First-principles data

Crystal; Space group; Case; Method; Result; expt.
CaTe; P6_3/mmc, No. 194; -; PBE; "density 4.21 g cm⁻³; formation energy with respect to competing phases 34 meV/atom; cohesive energy per atom 3.78 eV/atom"; "CaTe (B1, Fm-3m): density 4.33 g/cm³; CaTe (Fm-3m): cohesive energy 662 kJ/mol, or 3.43 eV per atom (heats of formation)"
BaCoSiO4; Cc, No. 9; -; r2SCAN+U; "maximum local magnetic moment 2.49 μB; saturation magnetisation μ_0M_s 0.00 T; ferromagnetic stabilization energy relative to the lowest competing magnetic order -1 meV per magnetic atom"; -
Ta4Ru3B3; P6_3mc, No. 186; -; PBEsol; calculated bandgap energy 0.00 eV; -
C6O6N3I3; C2/c, No. 15; -; r2SCAN+D4; "density 2.88 g cm⁻³; formation energy with respect to competing phases 821 meV/atom"; -
chalcopyrite TlCuTe2; -; -; r2SCAN; E_form -0.18 eV/atom; TlCuTe2 (phase not stated): formation enthalpy -72.6 kJ/mol, or -0.188 eV/atom (298 K, EMF)
Ni4Be3B; Im-3m, No. 229; -; r2SCAN; "maximum local magnetic moment 0.23 μB; saturation magnetisation μ_0M_s 0.16 T; magnitude of the spin polarization at the Fermi level 4 %; ferromagnetic stabilization energy relative to the lowest competing magnetic order 3 meV per magnetic atom"; -
CoO2; Pa-3, No. 205; -; r2SCAN+U; atomic volume 9.5 Å^3/atom; CoO2 (Cm): volume 10.12 Å³/atom (diffraction)
ordered CsTa0.5Nb0.5O3; C2/m, No. 12; -; r2SCAN; calculated bandgap energy 3.57 eV; -
LaYO3; R3c, No. 161; compare: mixture; RPBE; "RPBE equilibrium volume 16.44 Å^3/atom; energy of formation E_f at the RPBE level -3.300 eV/atom"; -
BiCuS2; Cmc2_1, No. 36; -; r2SCAN+rVV10; net magnetization 0.00 μB per atom; -
Li11BiO8; P-1; -; r2SCAN; net magnetization 0.00 μB per atom; -
B2O3; Cc; -; r2SCAN+rVV10; E_form -2.53 eV/atom; B2O3 (phase not stated): formation enthalpy -1272.8 kJ/mol (298 K, crystalline)
SrIBr; Pnma, No. 62; -; HSE06; calculated smallest direct gap 4.56 eV; optical gap 5.7 eV (78 K)
SrCaMo2O6; Pmc21; -; r2SCAN; "density 5.63 g cm⁻³; formation energy with respect to competing phases 39 meV/atom; cohesive energy per atom 5.83 eV/atom; N(EF) 0.32 per eV per atom"; -
LiCa4B3N6; Im-3m, No. 229; -; PBE; atomic volume 12.9 Å^3/atom; volume 12.86 Å³/atom (diffraction)
ordered CoTe0.5S0.5; Pmmn, No. 59; -; r2SCAN+rVV10; "density 7.25 g cm⁻³; cohesive energy per atom 4.07 eV/atom; N(EF) 0.61 per eV per atom"; -
Na2Fe5F12; P-1; -; r2SCAN+U; atomic volume 13.3 Å^3/atom; -
Cs2MgSn; Cmcm, No. 63; -; r2SCAN; "Debye sound velocity 1.30 km s⁻¹; maximum speed of sound in any direction 2.70 km s⁻¹; speed of the slowest acoustic mode in its slowest direction 0.80 km s⁻¹; acoustic impedance Z (polycrystal) 8.0 MRayl; κ_min (Cahill, 300 K) 0.20 W/m-K"; -
La2NiO4; Cmce, No. 64; -; r2SCAN; calculated bandgap energy 1.76 eV; optical gap 4.0 eV (for charge-transfer excitations, at an unstated temperature)
half-Heusler ZrPtSn; -; -; r2SCAN; partial charge on platinum from Bader analysis -1.92 e; -
FeRhO3; R3c; -; r2SCAN with spin-orbit coupling in second variation; r2SCAN m_orb at the site with the largest local moment 0.019 μB; -
MgMn5As4; Aea2; transition: Néel; r2SCAN fit to orders; "Néel temperature in the mean-field approximation from a fit to the energies of magnetic configurations 1309 K; θCW (fit to energies of magnetic configurations) -2263 K; spin-wave velocity (total-energy mapping) 25.7 km s⁻¹"; -
BeZrO2S; C2221; -; PBE; E_form -2.39 eV/atom; -
hexagonal PdTe; -; compare: mixture; LDA; "LDA equilibrium volume 20.53 Å^3/atom; E_f (LDA) -0.379 eV/atom"; volume 21.17 Å³/atom (diffraction), formation enthalpy -39 kJ/mol (298 K)
CoSnO3; R-3, No. 148; -; r2SCAN+U; "maximum local magnetic moment 2.61 μB; saturation magnetisation μ_0M_s 0.00 T; ferromagnetic stabilization energy relative to the lowest competing magnetic order -4 meV per magnetic atom"; -
CrVO4-type AlPO4; -; -; r2SCAN; "density 3.49 g cm⁻³; formation energy with respect to competing phases 55 meV/atom; cohesive energy per atom 5.86 eV/atom"; AlPO4 (phase not stated): density 2.59 g/cm³ (298 K, hexagonal)
ordered Rb0.5Na0.5CuO2; P-1, No. 2; -; HSE06; calculated bandgap energy 2.78 eV; -
Cs2C7N10; P1; -; r2SCAN+rVV10; "shear modulus G 14 GPa; elastic modulus (E) 35.4 GPa"; -
SiO2; I-43m; -; r2SCAN; atomic volume 18.8 Å^3/atom; SiO2 (P3121): volume 12.58 Å³/atom (diffraction)
Mn4Co11Ge5; R-3m, No. 166; -; r2SCAN; atomic volume 11.5 Å^3/atom; -
TiV2O5; C2/c, No. 15; -; r2SCAN; E_form -2.89 eV/atom; -
NaSrBiF6; P3, No. 143; -; HSE06; "calculated smallest direct gap 7.02 eV; density 5.69 g cm⁻³"; -